Simulation summary

PdPtAgAu (R3m) was studied in r²SCAN, where its field gradient Vzz (Pt) equals -8.33 ×10²¹ V/m² and its field gradient's asymmetry (Pt) equals 0.00. The Mössbauer hyperfine parameters of 193Ir in IrPd₂Al₈ (C2/m) was studied in r²SCAN, where its quadrupole splitting (Ir) equals 3.38 mm/s, its field gradient Vzz (Ir) equals 19.8 ×10²¹ V/m² and its field gradient's asymmetry (Ir) equals 0.83. Within r²SCAN, SrYAl3O7 (Cmm2) (remark: signs depend on the cell's orientation) is found to have a Pockels coefficient (r42) of -0.14 pm/V. SrIr2In3 (Cmcm) was studied in r²SCAN, where its field gradient Vzz (Ir) equals -16.0 ×10²¹ V/m² and its field gradient's asymmetry (Ir) equals 0.23. Y2Ni3GaGe4 (P-4m2) was studied in r²SCAN, where its elastic constant (C44) equals 24.5 GPa. HfNbCr (Imma) was studied in r²SCAN, where its Neel temperature equals 587 K, its mean field temperature equals 1110 K, its Curie Weiss temperature equals -1070 K, its magnon bandwidth equals 447 meV, its fastest magnon speed equals 150 km/s and its slowest magnon speed equals 83 km/s. Within G0W0 from r2SCAN, plus r2SCAN's shift by spin-orbit coupling, PbVO₃Cl (Pnma) (r2SCAN+rVV10 optimized structure) is found to have a computed least direct gap of 3.71 eV. Experiment gives it a band gap of 2.25 eV (powder, diffuse reflectance). PaSe₄Br₆ (P1̄) was studied in r2SCAN+rVV10 shifted to the HSE06 gap, where its computed onset above band gap equals 0.06 eV, its onset of direct absorption at 10 per μm equals 1.27 eV, its direct absorption at 589 nm equals 0.22 per μm and its efficiency of an ideal solar cell 0.5 μm thick by direct absorption equals 19.8 %. Within r2SCAN+rVV10, the 197Au Mössbauer spectrum of Na2AuInCl6 (P1) is found to have a quadrupole splitting (Au) of -3.77 mm/s, a field gradient Vzz (Au) of -35.3 ×10²¹ V/m² and a field gradient's asymmetry (Au) of 0.21. Within r2SCAN and HSE06, Lu2FeS4 (Fd-3m) is found to have a strongest infrared line of 188 cm-1, a strongest infrared line's intensity of 2013 km/mol, a total infrared intensity of 3411 km/mol and a highest polar longitudinal frequency of 349 cm-1. Within r2SCAN with spin–orbit coupling, WCrCoIr (Pmmm) is found to have a magnetic anisotropy constant of 9.24 MJ/m³, a magnetic anisotropy energy of 1.5 meV per magnetic atom, a magnetic anisotropy field of 110 T, a magnetic hardness parameter of 16.70 and a bound on the energy product of 8 kJ/m³. Within HSE06, a substitutionally disordered alloy of CdSiP₁.₇₈₆As₀.₂₁₄ (I4̄2d) is found to have a computed gap bowing of 0.37 eV. Within r2SCAN+rVV10, AgInSeS (Cc) is found to have a rms displacement at 298 K (Ag, a) of 0.200 Å, a rms displacement at 298 K (Ag, b) of 0.196 Å, a rms displacement at 298 K (Ag, c) of 0.200 Å, a rms displacement at 298 K (In, a) of 0.133 Å, a rms displacement at 298 K (In, b) of 0.134 Å and a rms displacement at 298 K (In, c) of 0.128 Å. V5NiRh4 (Pmmm) was studied in r2SCAN with spin–orbit coupling, where its magnetic anisotropy constant equals 0.034 MJ/m³ and its magnetic anisotropy energy equals 0.0093 meV per magnetic atom. Au6In2Si (R-3m) was studied in r²SCAN, where its field gradient Vzz (Au) equals -9.89 ×10²¹ V/m², its field gradient's asymmetry (Au) equals 0.58, its quadrupole coupling size (Au) equals 131 MHz and its highest NQR line (Au) equals 69.0 MHz. HfZrTiIr (Imm2) was studied in r²SCAN, where its field gradient Vzz (Hf) equals -9.57 ×10²¹ V/m², its field gradient's asymmetry (Hf) equals 0.33, its quadrupole coupling size (Hf) equals 780 MHz and its highest NQR line (Hf) equals 165 MHz. Within r²SCAN, Cu3Se2 (P-421m) is found to have a Curie temperature of 34 K, a mean field temperature of 50 K, a Curie Weiss temperature of 49 K, a spin wave stiffness of 137 meV Å² and an exchange stiffness of 0.26 pJ/m. N-type carriers in 10H-silicon carbide (P3m1) was studied in r2SCAN with spin–orbit coupling, where its Seebeck coefficient at 600 K (doping 1e+18 per cm³) equals -595 μV/K, its Seebeck coefficient at 600 K (doping 1e+19 per cm³) equals -397 μV/K, its Seebeck coefficient at 600 K (doping 1e+20 per cm³) equals -206 μV/K and its Seebeck coefficient at 600 K (doping 1e+21 per cm³) equals -56 μV/K. Within r²SCAN, Ca₃Au₂Zn₉ (Immm) is found to have a field gradient Vzz (Au) of 22.9 ×10²¹ V/m², a field gradient's asymmetry (Au) of 0.57, a quadrupole coupling size (Au) of 303 MHz and a highest NQR line (Au) of 159 MHz. The 197Au Mössbauer spectrum of SrCaAu2Zn2 (P-3m1) was studied in r²SCAN, where its quadrupole splitting (Au) equals 2.53 mm/s, its field gradient Vzz (Au) equals 23.8 ×10²¹ V/m² and its field gradient's asymmetry (Au) equals 0.00. Within r²SCAN, BiTa₇O₁₉ (P6̄c2) (300 K) is found to have a frequency below which heat is carried (50%) of 64 cm-1. Within r2SCAN with HSE06 band edges, an aluminum-on-titanium substitution in titanium dioxide(B) (C2/m) (4i site, fractional coordinates 0.19, 0, 0.78, growth regime where this defect forms most readily) (remark: further charges may be stable) is found to have a formation energy with Fermi level in mid gap of 0.77 eV. Within r²SCAN, the Mössbauer hyperfine parameters of 193Ir in Bi₂MgIrO₆ (P2₁/c) is found to have a quadrupole splitting (Ir) of -3.33 mm/s, a field gradient Vzz (Ir) of -20.6 ×10²¹ V/m² and a field gradient's asymmetry (Ir) of 0.53. Within r2SCAN+rVV10 and r2SCAN, Mg₂In₂Te₅ (P3̄m1) is found to have a hole polaron mass of 1.7 m_e. Within r²SCAN, the Mössbauer hyperfine parameters of 197Au in ThAu₂ (P6/mmm) is found to have a quadrupole splitting (Au) of 4.57 mm/s, a field gradient Vzz (Au) of 43.1 ×10²¹ V/m² and a field gradient's asymmetry (Au) of 0.00. LaPt2Sb2 (P4/nmm) was studied in r²SCAN, where its field gradient Vzz (La) equals -0.13 ×10²¹ V/m², its quadrupole coupling size (La) equals 0.642 MHz and its highest NQR line (La) equals 0.138 MHz. HfTaCo₂ (Cmcm) was studied in r2SCAN with spin–orbit coupling, where its magnetic anisotropy constant equals 0.14 MJ/m³, its magnetic anisotropy energy equals 0.026 meV per magnetic atom, its magnetic anisotropy field equals 0.61 T, its magnetic hardness parameter equals 0.74 and its bound on the energy product equals 62 kJ/m³. a film of orthorhombic CsS(010) on cubic C(111) was studied in r2SCAN+rVV10, where its shortest distance across equals 3.10 Å. ordered In₄.₅Ga₀.₅Sn (Pmmm) was studied in r²SCAN, where its energy above hull equals 73 meV/atom. Within HSE06 with spin–orbit coupling, holes in BaSr2Bi2 (P-3m1) is found to have a Seebeck coefficient at 300 K (doping 1e+21 per cm³) of 57 μV/K. Within HSE06 with spin–orbit coupling, ordered Sr₃Sb₀.₅P₁.₅ (P2₁/m) is found to have a undoped conductivity over relaxation time (600 K) of 2.8e-05 ×10¹⁸ per Ω m s. Mg₄VRh₅ (P4/mmm) was studied in r²SCAN, where its Curie temperature equals 63 K.